Calculated properties

| formula | space group | system | observed | functional | remark | result |
|---|---|---|---|---|---|---|
| cubic Co7Si6Zr4 | Im-3m, #229 | point defect W_Zr, 1 in every 8 substituted | - | PBEsol | - | average DOS within approximately ±0.4 eV of the Fermi level 0.565 states/eV per atom; spin polarisation of the electronic states near the Fermi level 2.20 %; net magnetic moment of the simulation cell (spin only) 0.815 Bohr magnetons; maximum spin magnetic moment on a single atom 0.194 Bohr magnetons |
| monoclinic Co4GeSi5Zr6 | Cm, #8 | point defect Sc_Zr (site 6 of 6), with 8.33% scandium | - | PBEsol | - | average DOS within approximately ±0.4 eV of the Fermi level 0.754 states/eV per atom |
| trigonal Al2Ru3Si | P-3m1, #164 | - | - | LDA | - | average DOS within approximately ±0.4 eV of the Fermi level 0.506 states/eV per atom |
| tetragonal AlCo2Fe | P4/mmm, #123 | - | CoFe0.5Al0.5 (Pm-3m): ordered moment 2.68 μB (film, 10 nm, for Fe, 300 K, XMCD sum rules) | PBE | - | average DOS within approximately ±0.4 eV of the Fermi level 0.481 states/eV per atom; spin polarisation of the electronic states near the Fermi level -1.87 %; maximum spin magnetic moment on a single atom 2.768 Bohr magnetons |
| cubic Li | Im-3m, #229 | point defect Zr_Li, 1 in every 54 substituted | - | LDA | - | average DOS within approximately ±0.4 eV of the Fermi level 0.549 states/eV per atom |
| VReS4 | P-6m2 | Sb substituting for S (next to 3 Re), 25% Sb | - | LDA | - | average DOS within approximately ±0.4 eV of the Fermi level 0.459 states/eV per atom; net magnetic moment of the simulation cell (spin only) 0.001 Bohr magnetons; maximum spin magnetic moment on a single atom 0.001 Bohr magnetons |
| rhombohedral AlO3Ti | R3c, #161 | - | - | vdW-DF-C09 | - | average DOS within approximately ±0.4 eV of the Fermi level 0.495 states/eV per atom; spin polarisation of the electronic states near the Fermi level 92.24 %; maximum spin magnetic moment on a single atom 0.890 Bohr magnetons |
| Ni8Mg3MnSn4 | Pm-3m | - | - | PBE | - | average DOS within approximately ±0.4 eV of the Fermi level 0.562 states/eV per atom; spin polarisation of the electronic states near the Fermi level -9.67 %; maximum spin magnetic moment on a single atom 3.511 Bohr magnetons; alloy formation enthalpy from the Fm-3m parent compounds Ni2MnSn and Ni2MgSn -0.324 meV atom⁻¹ |
| tetragonal AgAl2Cu | P4mm, #99 | point defect Li_Ag, with 25% lithium | - | LDA | - | average DOS within approximately ±0.4 eV of the Fermi level 0.343 states/eV per atom |
| Rh5PtB6 | R32 | neutral Rh vacancy (site 1 of 2), 24-atom cell | - | PBE | - | average DOS within approximately ±0.4 eV of the Fermi level 0.305 states/eV per atom |
| hexagonal Laves phase Os2Zr | - | - | - | r2SCAN+SOC | - | average DOS within approximately ±0.4 eV of the Fermi level 0.843 states/eV per atom |
| monoclinic AlGaInS2Te2 | Pm, #6 | - | - | PBE | - | average DOS within approximately ±0.4 eV of the Fermi level 0.258 states/eV per atom |
| trigonal Al2C4Nb3Ti3 | P-3m1, #164 | point defect Hf_Ti (6-fold site), with 16.7% hafnium | - | PBEsol | - | average DOS within approximately ±0.4 eV of the Fermi level 0.318 states/eV per atom |
| AlCNb2 MAX phase | - | point defect Ge_Al, 1 in every 8 substituted | - | PBEsol | - | average DOS within approximately ±0.4 eV of the Fermi level 0.371 states/eV per atom |
| trigonal Al2Ni | P-3m1, #164 | point defect Sn_Al, 1 in every 18 substituted | - | PBE | - | average DOS within approximately ±0.4 eV of the Fermi level 0.442 states/eV per atom |
| majindeite (Mg2Mo3O8) | - | - | - | PBE | doubtful: the cell's symmetry or starting geometry may have kept it from a lower structure | average DOS within approximately ±0.4 eV of the Fermi level 0.071 states/eV per atom |
| monoclinic PdPt3Si4 | Pm, #6 | - | - | revPBE | - | average DOS within approximately ±0.4 eV of the Fermi level 0.246 states/eV per atom |
| Ti3AlN4 | P3m1 | neutral Al vacancy, 32-atom cell | - | PBE | - | average DOS within approximately ±0.4 eV of the Fermi level 0.429 states/eV per atom |
| triclinic C4GeSi5 | P1, #1 | - | - | PBE | - | average DOS within approximately ±0.4 eV of the Fermi level 0.110 states/eV per atom |
| hexagonal CaZn5 | P6/mmm, #191 | point defect Al_Zn (6-fold site), with 3.33% aluminum | - | PBE | doubtful | average DOS within approximately ±0.4 eV of the Fermi level 0.320 states/eV per atom |
| rhombohedral CuGaS2 | R-3m, #166 | point defect O_i^{×}, 28-site supercell | - | LDA | - | average DOS within approximately ±0.4 eV of the Fermi level 0.196 states/eV per atom |
| cubic CdInNb6 | Pm-3, #200 | - | - | LDA | - | average DOS within approximately ±0.4 eV of the Fermi level 1.306 states/eV per atom |
| cubic Co2Zr | Fd-3m, #227 | - | - | PBEsol | - | average DOS within approximately ±0.4 eV of the Fermi level 1.257 states/eV per atom |
| orthorhombic Ag5CuGe2 | Pmm2, #25 | - | - | LDA+SOC | - | average DOS within approximately ±0.4 eV of the Fermi level 0.265 states/eV per atom |
| NbMoS4 | - | sheet | - | PBE | - | average DOS within approximately ±0.4 eV of the Fermi level 0.457 states/eV per atom |
| rock-salt ZrN | Fm-3m | B substituting for N, 1 in 16 | - | r2SCAN+rVV10 | - | average DOS within approximately ±0.4 eV of the Fermi level 0.309 states/eV per atom |
| monoclinic Al3Pd2 | C2/m, #12 | with -1.5% equibiaxial strain applied parallel to (11-20) | - | r2SCAN | - | average DOS within approximately ±0.4 eV of the Fermi level 0.230 states/eV per atom |
| trigonal Cd3Se2Te | P-3m1, #164 | - | - | LDA | - | average DOS within approximately ±0.4 eV of the Fermi level 0.268 states/eV per atom |
| trigonal NbSSe | P3m1, #156 | point defect Cu_i^{×}, 36-site supercell | - | PBE | doubtful | average DOS within approximately ±0.4 eV of the Fermi level 0.663 states/eV per atom |
| Hf3TiN4 | Pm-3m | - | - | LDA | - | average DOS within approximately ±0.4 eV of the Fermi level 0.361 states/eV per atom; isotropic shear modulus μ (Hill approximation) 185.2 GPa; isotropic Young's modulus in the Voigt–Reuss–Hill (VRH) scheme 461.3 GPa; alloy formation enthalpy from the Fm-3m parent compounds TiN and HfN 25.52 meV atom⁻¹; Voigt-Reuss-Hill Poisson ratio ν_VRH 0.246; v_L (polycrystal) 6.662 km/s |
| hexagonal AlBiMg14 | P-6m2, #187 | - | - | PBE | - | average DOS within approximately ±0.4 eV of the Fermi level 0.435 states/eV per atom |
| SbVSe4 | P-6m2 | - | - | LDA | - | average DOS within approximately ±0.4 eV of the Fermi level 0.591 states/eV per atom; spin polarisation of the electronic states near the Fermi level -11.80 %; maximum spin magnetic moment on a single atom 0.783 Bohr magnetons |